DFT results

According to PBEsol, a neutral scandium vacancy defect in tetragonal Sc4InN5 in I4/m, tetragonal (supercell of 30 atoms) has an average outward displacement of the defect's nearest neighbors of 0.157 angstrom and a maximum host-atom displacement of 0.163 angstrom.

According to LDA, the (010) surface of HfPtSi2 in Pmc21 (13.6 Å film) has a calculated E_gap of 0.00 eV.

According to r2SCAN, a neutral strontium vacancy defect in tetragonal SrCu2Sb2 in P4/nmm, tetragonal (supercell of 30 atoms) has a mean density of states in a window of roughly ±0.4 eV centred on EF of 0.334 states/eV per atom.

According to LDA, substitutional hafnium on the tantalum site in tetragonal TaMo4 in I4/m, tetragonal (1 of 5 replaced) has a lattice constant a of 7.036 angstrom, a lattice parameter c of 3.146 angstrom, an average bond length at the dopant site (8 nearest neighbors) of 2.763 angstrom and a relative change in volume per atom of 0.468 %.

At the PBEsol level, the (0001) surface of HfZr3 in P63/mmc (5.1 Å film) shows a nearest-neighbor distance averaged over all atoms of 2.913 angstrom, a film thickness (nucleus to nucleus) of 2.324 angstrom and a smallest interatomic separation of 2.913 angstrom.

At the r2SCAN level, orthorhombic BaSr3Zr2O8 in Amm2, orthorhombic (remark: doubtful: the cell and its end members may not have kept one structure) shows a formation energy referenced to the I4/mmm phases of Sr2ZrO4 and Ba2ZrO4 of 7.954 meV/atom.

According to r2SCAN, substitutional bismuth on the germanium site (next to 1 Ge and 3 Si) in triclinic GeSi2 in P-1, triclinic (1 of 8 replaced) has a lattice constant a of 3.933 angstrom, a cell parameter along the b axis of 6.813 angstrom, a lattice parameter c of 10.36 angstrom, an average bond length at the dopant site (4 nearest neighbors) of 2.643 angstrom and a relative change in volume per atom of 2.560 %.

At the PET-OMat-S (machine-learned potential) level, a neutral antimony vacancy defect (site 1 of 2) in a sheet of GeSb2Te4 (28-atom cell, chemical potentials of the pure elements) shows a ΔEf of 0.59 eV.

According to PBE, the (010) facet of orthorhombic MoSi2C3 in Imm2, orthorhombic (slab thickness = 14.4 Å) has a work function φ of 5.15 eV.

According to MACE-MPA-0 (machine-learned potential), the (010) facet of orthorhombic VMo4 in Fmmm, orthorhombic (slab thickness = 4.4 Å) has a surface energy γ of 2.55 J/m2.

According to PBE, AlIn3O6 in R3 has a volume of 12.0 Å³ per atom.

According to HSE06@PBE, the (11-20) surface of Li4NCl in R-3m (3.6 Å film) has a calculated Eg (direct) of 1.899 eV.

According to PBEsol, awaruite (FeNi3) has a lattice constant a of 3.488 angstrom, a mass density of 9.074 g/cm^3, a nearest-neighbor distance averaged over all atoms of 2.466 angstrom and a smallest interatomic separation of 2.466 angstrom. Experimentally, it has a = 3.545 Å (295 K).

At the r2SCAN level, orthorhombic In2PAs in Pmn2_1, orthorhombic shows a B0 of 63 GPa.

At the PBEsol level, the (100) facet of tetragonal Ga2AlP3 in I-4m2, tetragonal (slab thickness = 5.8 Å) shows an ionisation energy of 5.50 eV.

At the HSE06 level, the (11-20) facet of hexagonal KCaCO3F in P-6m2, hexagonal (slab thickness = 12.9 Å) shows a CBM depth below vacuum of 1.51 eV.